Simulation summary

AgWF8 in P21/m was studied in r²SCAN+U, where its max. atomic moment equals 0.50 μB and its saturation magnetisation μ_0M_s equals 0.00 T. Cs2CeCl6 (dicesium cerium hexachloride) in I4/m was studied in PBE, where its density ρ equals 3.07 g/cm³ and its E_coh per atom equals 3.70 eV per atom. EuZr(PO4)2 in C2/m was studied in r2SCAN, where its volume per atom equals 13.9 Å3/atom. ZrCd in P4/mmm was studied in r2SCAN, where its formation enthalpy equals -0.14 eV per atom. Within PBE, Mg2Pt in P-3m1 is found to have a volume per atom of 17.2 Å3/atom. Within r2SCAN, LaAcTi2O6 in R32 is found to have a max. atomic moment of 0.63 μB, a saturation magnetisation μ_0M_s of 0.18 T, a magnitude of the spin polarization at the Fermi level of 99 % and an energy gain of the FM state over the most stable alternative spin configuration of 4 meV per magnetic atom. Na7Ni12Te6O36 in P2 was studied in r²SCAN+U, where its volume per atom equals 12.8 Å3/atom. Within HSE06, CsTlF3 in Fm-3m is found to have a calculated band gap of 3.73 eV. Ag2TiBr6 in R-3 was studied in r²SCAN+rVV10, where its density ρ equals 5.12 g/cm³ and its E_coh per atom equals 3.13 eV per atom. Hg4CdO5 in Imm2 was studied in r2SCAN, where its electronic dielectric permittivity εel (r2SCAN meta-GGA) equals 5.75. Bi3AuSe2 in P-3m1 was studied in r²SCAN+D4, where its net spin moment equals 0.00 μB/atom. Ba2LaNbO6 in C2/m was studied in HSE06, where its calculated band gap equals 4.58 eV. Within r2SCAN, La3CoN5 in I4/mcm is found to have a density ρ of 6.89 g/cm³, an E_coh per atom of 5.42 eV per atom and a DOS at EF of 0.439 per eV per atom. Experiment gives Pb(OH)Cl (Pnma) a volume of 17.33 Å³/atom (diffraction). Within r²SCANh, Pb(OH)Cl in Pnma is found to have a volume per atom of 17.6 Å3/atom. Within r²SCAN+rVV10, RaSnCl6 in R-3m is found to have a density ρ of 4.19 g/cm³ and an E_coh per atom of 3.51 eV per atom. In the lab, NaMo6Se8 (R-3) shows a volume of 20.66 Å³/atom (300 K, diffraction). Within r2SCAN, NaMo6Se8 in R-3 is found to have a volume per atom of 21.4 Å3/atom. Sr2CoRuO6 in I4/m was studied in r2SCAN, where its density ρ equals 5.99 g/cm³, its energy above the convex hull of competing phases equals 12 meV per atom and its E_coh per atom equals 5.24 eV per atom. Na2MnCl5 in C2/m was studied in r²SCAN+U, where its formation enthalpy equals -1.65 eV per atom. CsPSO6 in P1 was studied in r²SCAN+rVV10, where its net spin moment equals 0.00 μB/atom. CaIrO4 in P2/c was studied in r2SCAN, where its max. atomic moment equals 0.86 μB, its saturation magnetisation μ_0M_s equals 0.00 T and its energy gain of the FM state over the most stable alternative spin configuration equals -225 meV per magnetic atom. Be5Ge3Si2N10 in Cm was studied in PBE, where its formation enthalpy equals -0.81 eV per atom. Cu2MgSnSe4 in I-42m was studied in HSEsol, where its net spin moment equals 0.00 μB/atom. Within PBE, Sn3Ir2Te3 in R-3 is found to have a density ρ of 8.73 g/cm³, an energy above the convex hull of competing phases of 34 meV per atom, an E_coh per atom of 4.29 eV per atom and a DOS at EF of 0.00 per eV per atom. K2Mo2O5(C2O4)2·2H2O in P21/c was studied in r²SCAN+U+rVV10, where its formation enthalpy equals -1.55 eV per atom.